Calculated properties

compound; space group; case; experiment; method; remark; result
gaseous Ni(OMe)⁺; -; triplet, cation of: methoxonickel; -; ωB97X-D3(BJ); -; distance between the nickel and oxygen atoms 1.702 Å
the gas-phase abstraction MoH2Cp2 + O → MoHCp2 + OH; -; -; -; PW6B95-D3(BJ)//ωB97X-D3(BJ); the same calculation in ωB97M-V missed its lab check on transition metals' reaction enthalpies; H(products) − H(reactants) at 298 K -147.2 kJ/mol
In-Ga-Zn oxide (amorphous, 2:1:3 metal atomic ratio); -; "Ga atom (bonded to 4 O; 3.70 Å from the defect) at interstitial H (charge +1; as a hydroxyl; nearest metals Zn at 2.3 Å, Zn at 2.4 Å, Ga at 2.5 Å, In at 2.9 Å and In at 2.9 Å)"; -; r²SCAN; "not checked against measurements; a learned potential made the glass; without the cell's charged background, about 0.2 eV higher per unit of positive charge; with the core hole its sign may differ"; "initial-state Ga 1s binding energy relative to the average for gallium in the defect-free film -0.23 eV; Ga 1s binding energy shift in the initial-state approximation, relative to the same atom without the defect -0.14 eV"
pristine TiN(100); -; "reaction SiMe2(nBu)(NMe2) → C8H20NSi* + H* (by C-H scission, on the surface's metal atoms; SiMe2(nBu)(NMe2) = butyl(dimethylamino)dimethylsilane), 1.16 nm² cell, gas at 10 Pa"; -; transition-state theory on rev-vdW-DF2//r2SCAN+rVV10; "this method missed its lab check on sticking probabilities; assumes that the H is carried off; crowded by its periodic images"; "log10 of the net rate per site in s⁻¹ at 150 °C, ignoring competing reactions -6.5; log10 of the net rate per site in s⁻¹ at 250 °C, ignoring competing reactions -6.0; log10 of the net rate per site in s⁻¹ at 350 °C, ignoring competing reactions -5.7; log10 of the net rate per site in s⁻¹ at 450 °C, ignoring competing reactions -5.4"
In-Ga-Zn oxide (amorphous, 4:2:3 metal atomic ratio); -; O atom (neighbours Zn at 1.91 Å (which has 4 O), Zn at 2.05 Å (5 O), In at 2.13 Å (6 O)), defect-free, quenched sample 4, 1 eV broadening, energy scale calibrated to ZnO's measured peak; -; r2SCAN with a full core hole; "not checked against measurements; a learned potential made the glass"; σ_peak of the O K-edge absorption (single peak) 1.00 Mb
bare W(110) versus amorphous SiO2 with 4.1 OH per nm²; -; "initial uptake of HfCl4 after the inhibitor hexafluoroacetylacetone (enol) (100 Pa; a layer with a one-molecule gap in each cell wherever it stays), precursor at 10 Pa"; -; transition-state theory on r2SCAN+rVV10 (no better than guessing on published processes); "this method missed its lab check on sticking probabilities; first steps on ideal surfaces, not a film's selectivity; one patch of a glass that a learned potential made; the slab has a lower form; this approach missed its lab check on selectivity; uptake on W(110) may be too high"; "log10 uptake rate on W(110) minus log10 uptake rate on SiO2 at 150 °C 0.0; log10 uptake rate on W(110) minus log10 uptake rate on SiO2 at 250 °C 0.0; log10 uptake rate on W(110) minus log10 uptake rate on SiO2 at 350 °C 0.0"
barium-doped ZrO2 in the polar Pca2_1 phase, Ba on 3.12% of cation sites with compensating V_O on 1.56% of O sites; -; (001) film at -1% biaxial strain, one quasi-random Zr31BaO63 cell, uniform polarization reversal through the tetragonal structure; -; r2SCAN+rVV10; "not checked against measurements; the reversed state isn't stable"; activation energy to reach the tetragonal phase 41.5 meV per formula unit
GaN; -; interstitial Si, charge +4, no free-carrier scattering, 1e20 defects/cm³, 300 K, relaxation-time approximation; -; PBEsol (partly with r2SCAN force constants) + T-matrix and Boltzmann transport; "the same calculation in r2SCAN missed its lab check on dopants that give free carriers; the defect's scattering is probably a little low"; "phonon frequency at 50% cumulative lattice thermal conductivity 1.5 THz; phonon MFP at 50% thermal conductivity accumulation 1500 nm"
short-circuited Pt(111)/wurtzite Al0.67Sc0.33N(0001)/Pt(111) capacitor; -; 8 cation planes thick, ordered alloy with zigzag chains of the rarer cation, fcc Pt strained to fit the film, abrupt single-domain model, with 1/3 H added for each outermost cation at its top interface, polarized toward the top interface, planes counted from the interface that the polarization points away from; -; r2SCAN+rVV10; not checked against measurements; "out-of-plane polar cation–anion displacement δ_z in cation plane 7 0.50 Å; out-of-plane polar cation–anion displacement δ_z in cation plane 8 0.56 Å"
AlH(CH3)2 + RhCl3 → AlH(CH3)2Cl + RhCl2 reaction with all species adsorbed on Al/Rh-terminated RhAl(110); -; -; -; rev-vdW-DF2; "the saddle is only one stage's, and another may be higher; DFT didn't follow the whole path"; "d_TS(Rh-Cl), breaking bond 2.38 Å; forming Al-Cl bond distance at the TS 3.32 Å; magnitude of the TS imaginary frequency with the slab atoms held fixed 62 cm^-1; net Bader charge of the adsorbate at the transition state -1.35 e; E_ZPE(TS) − E_ZPE(IS) 0.02 eV"
AlN(0001) with 3/4 ML NH2 and 1/4 ML NH3 on the top-layer Al atoms; -; bis(tert-butylimido)bis(dimethylamido)molybdenum adsorbed, 1.00 nm² cell; -; HSE06-D3(BJ)//r2SCAN+rVV10; "not checked against measurements; crowded by its periodic images; the polar slab has an unscreened field"; molecular adsorption energy, E(surface + molecule) − E(surface) − E(molecule) -1.03 eV
V3B4; Immm; r2SCAN structure, axes a < b < c; -; HSE06; -; "G/A (ballistic) across (001) 0.692 ×10¹⁵ S/m²; G/A (ballistic) across (100) 0.844 ×10¹⁵ S/m²; G/A (ballistic) across (010) 0.751 ×10¹⁵ S/m²; G/A (ballistic) across (110) 0.764 ×10¹⁵ S/m²; G/A (ballistic) across (101) 0.838 ×10¹⁵ S/m²; G/A (ballistic) across (011) 0.747 ×10¹⁵ S/m²"
bare Ru(0001) versus hydroxylated monoclinic ZrO2(-111), with 4.5 bridging OH per nm²; -; "initial uptake of tricarbonyl(trimethylenemethane)ruthenium after the inhibitor butylphosphonic acid (100 Pa; a layer with a one-molecule gap in each cell wherever it stays), precursor at 10 Pa"; -; transition-state theory on optB88-vdW//r2SCAN+rVV10 (no better than guessing on published processes); "r2SCAN+rVV10 missed its lab check on sticking probabilities; first steps on ideal surfaces, not a film's selectivity; this approach missed its lab check on selectivity; uptake on Ru(0001) is rough; uptake on ZrO2 is rough"; "log10 uptake rate on Ru(0001) minus log10 uptake rate on ZrO2 at 150 °C -1.5; log10 uptake rate on Ru(0001) minus log10 uptake rate on ZrO2 at 250 °C -1.4"
In-Ga-Zn oxide (amorphous, 1:3:2 metal atomic ratio); -; "O atom (bonded to 3 Ga; 2.59 Å from the defect) at an O vacancy holding two H (charge +2; as one H on metal and a hydroxyl; the missing O was bonded to 2 Ga and 1 Zn; nearest metals Ga at 1.9 Å, Ga at 2.0 Å, Zn at 2.9 Å, Ga at 3.3 Å and Ga at 3.3 Å)"; -; HSE06 on r2SCAN geometries; "such values missed their lab check; a learned potential made the glass"; electric quadrupole coupling constant C_Q of the O-17 nucleus 5.21 MHz
rutile TiO2; P42/mnm; Ti monovacancy, charge -1, spin 1/2, about C1 symmetry, nucleus: Ti with 6 O at 1.77 to 2.14 Å, 2.88 Å from the atom with the most spin; -; HSE06; "this charge is never the stable one; the state is in doubt"; atomic d spin population ρ_d (PAW sphere) -0.002 electrons
gaseous Al(CH3CH(CH2)CH3)2(iPr-amd); -; 10 Pa in 100 Pa of N2, iPr-amd: N,N'-diisopropylacetamidinate; -; unimolecular rate theory on ωB97M-V//PBE0-D3(BJ); this method missed its lab check on main-group rates; "log10(k_tot/s⁻¹) for one-step unimolecular decomposition at 100 °C -13.9; log10(k_tot/s⁻¹) for one-step unimolecular decomposition at 200 °C -8.2; log10(k_tot/s⁻¹) for one-step unimolecular decomposition at 300 °C -4.5; log10(k_tot/s⁻¹) for one-step unimolecular decomposition at 400 °C -1.8; T(k_tot = 0.01 s⁻¹) for one-step unimolecular decomposition 390 °C"
O impurity on an interstitial site at the 35.4° Σ27 (1 -4 1)/(-11 -4 5) asymmetric boundary in bcc W; -; site ranked 46 of 88 from the most stable by a learned potential, 0.78 solute atoms per nm²; -; LAK + Landauer transport; "the same calculation in r2SCAN missed its lab check on pure metals' clean boundaries; it moved off that site as it relaxed"; "change in specific resistance relative to the clean grain boundary 0.070 fΩ m²; specific resistance 1.73 fΩ m²; mean reflection coefficient for electrons arriving from the (1 -4 1) grain 57.2 %; mean reflection coefficient for electrons arriving from the (-11 -4 5) grain 55.6 %; ballistic Landauer conductance per unit area 0.3267 ×10¹⁵ S/m²"
neutral K atom interacting with a neutral Co atom in vacuum; -; lowest electronic state found; -; scalar-relativistic r2SCAN; -; "energy of the highest occupied orbital at an internuclear distance of 1.1 Å -5.56 eV; energy of the highest occupied orbital at an internuclear distance of 1.2 Å -4.38 eV; energy of the highest occupied orbital at an internuclear distance of 1.3 Å -3.53 eV; energy of the highest occupied orbital at an internuclear distance of 1.4 Å -2.94 eV; energy of the highest occupied orbital at an internuclear distance of 1.5 Å -2.53 eV; energy of the highest occupied orbital at an internuclear distance of 1.6 Å -3.25 eV"
one added water molecule (whole or as two hydroxyls) in amorphous Ga-Zn oxide (Ga:Zn = 1:2); -; at a site beside a void where it rests at charge 0 as two hydroxyls, with O bonded to Ga at 1.87 Å, Zn at 1.98 Å, and O bonded to Zn at 1.95 Å, Zn at 2.03 Å, Zn at 2.05 Å; -; DD-PBE0; "a learned potential made the glass; not checked against measurements, and a related check on crystals missed; one site in one model; includes a lasting rearrangement of the glass"; energy of two hydroxyls relative to the intact molecule -0.78 eV
loss of F⁻ from InF2Cl on gas-phase electron attachment to leave neutral InFCl; -; -; -; ωB97M-V//ωB97X-D3(BJ); not checked against measurements; thermodynamic energy threshold E_thr at 0 K 1.10 eV
La3Nb2N6; I4/mmm; -; a = 4.07, c = 20.154 Å (155 K, diffraction); r²SCAN; -; "cell length a 4.078 Å; c lattice constant 20.148 Å"
aniline adsorbed on bare bixbyite In2O3(111); -; coverage 0.56 per nm², intact; -; rev-vdW-DF2//r2SCAN+rVV10; -; adsorption energy (negative if bound) -1.46 eV
Te-doped polar orthorhombic Hf0.5Zr0.5O2 (Pca2₁) with Te on 6.25% of cation sites; -; stress-free, one quasi-random Hf15Zr15Te2O64 cell; -; r2SCAN+rVV10; -; "effective coordination number (ECN) of Te 4.5; d_mean(Te), bond length 2.060 Å; effective coordination number (ECN) of Hf 6.8; d_mean(Hf), bond length 2.135 Å; effective coordination number (ECN) of Zr 6.8; d_mean(Zr), bond length 2.148 Å"
short-circuited capacitor of tetragonal P4mm BaTiO3(001) with TiN(001) electrodes; -; 16 cation planes thick, ending in TiO2 below and BaO above, rock-salt TiN strained to fit the film, abrupt single-domain model, at the top electrode; -; TASK on r2SCAN+rVV10 geometries; "the same calculation in r2SCAN+rVV10 missed its lab check; the electrode is strained by up to 6.1%; carriers spilled into the film in r2SCAN+rVV10, so barriers and fields reflect a pinned band edge, not the interface; rough, as the potential in the film isn't linear; includes any change in the interface's bonding"; ΔΦ_B for electrons (P away from electrode − P toward electrode) -0.28 eV